First-principles data

| compound | space group | case | functional | remark | result | experiment |
|---|---|---|---|---|---|---|
| ZrTi5N4O6 | Cm | - | PBEsol+U | - | hole effective mass (harmonic mean over directions) 0.958 m_0 | - |
| ordered SnSe₀.₄Te₀.₆ | R3̄m, No. 166 | -1.2% [0001] uniaxial strain | PET-MAD-S 1.6 (machine-learned potential) | - | cell volume per atom 30.3 A^3/atom | - |
| ordered GaSe₀.₅S₀.₅ | P3m1, No. 156 | +3% [11̄00] uniaxial strain | HSE06@PBE | - | theoretical direct band gap 1.435 eV | - |
| HfTi₂NbN₄ | P4mm, No. 99 | ε_biax = +1.5% in the (100) plane | DFT-PBEsol | - | c 8.797 Å; calculated density 8.442 g/cm^3; mean nearest-neighbour distance 2.124 Å; minimum first-shell distance around Ti 2.046 Å; d_max from Ti to its first coordination shell 2.258 Å; lattice strain Δd/d0 of the (100) planes -0.960 % | - |
| BYNO | Fm3̄m, No. 225 | -1.5% [111] uniaxial strain | DFT-PBEsol | - | lowest q = 0 optical phonon frequency ν_opt (minus sign if imaginary) -109.4 cm^-1 | - |
| anatase iridium oxide | I4₁/amd, No. 141 | - | rSCAN | - | density of states N(E) averaged over approximately EF ± 0.2 eV 0.604 states/eV per atom | - |
| KMgSb | P4/nmm, No. 129 | ε_biax = -3% in the (001) plane | DFT (LDA) | - | cell volume per atom 28.8 A^3/atom | unstrained KMgSb (P4/nmm): volume = 31.65 Å³/atom (diffraction) |
| ZnSnBr₆ | - | free-standing 2D crystal | PW91 | doubtful | hole effective mass (harmonic mean over directions) 0.902 m_0 | - |
| ordered TiS₁.₅Se₀.₅ | - | free-standing 2D crystal | DFT (r2SCAN) | - | theoretical direct band gap 0.735 eV | - |
| HfNb₃O₈ | C222, No. 21 | at the lattice parameters of HfTi₃O₈ | DFT-PBEsol | - | density of states N(E) averaged over approximately EF ± 0.4 eV 0.684 states/eV per atom | - |
| MnSb | P63/mmc | started as Pnma | DFT-PBEsol | - | density of states N(E) averaged over approximately EF ± 0.4 eV 0.819 states/eV per atom; electron spin polarization in an energy window around EF -30.04 %; maximum spin magnetic moment on a single atom 2.910 Bohr magnetons; relative energy vs. the P63/mmc polymorph 1.47 meV/atom | ordered moment = 3.3 μB (NiAs type, powder, for Mn, 293 K, magnetic form factor extrapolated to zero scattering vector, neutron diffraction) |
| Mg₅ZnSe₆ | Cmmm, No. 65 | - | DFT-PBE | - | hole effective mass (harmonic mean over directions) 0.485 m_0 | - |
| Cd₅ZnSSe₅ | Pm, No. 6 | +3.6% [010] uniaxial strain | RPBE | - | strain energy per atom 4.609 meV/atom; longitudinal stress in uniaxial tension (+) or compression (−) 1.401 GPa | - |
| K₄AgAuBi₂ | C2/m, No. 12 | ε_biax = +0.5% in the (100) plane | HSE06@PBE | - | theoretical direct band gap 1.640 eV | - |
| Li₁₃Sn₅ | P3̄m1, No. 164 | -0.8% [11̄00] uniaxial strain | DFT-PBEsol | - | cell volume per atom 17.4 A^3/atom | unstrained Li13Sn5 (P-3m1): volume = 18.20 Å³/atom (diffraction) |
| ordered Ta₀.₅Nb₀.₅As | Pmm2, No. 25 | - | optB88-vdW | - | formation enthalpy -0.54 eV per atom | - |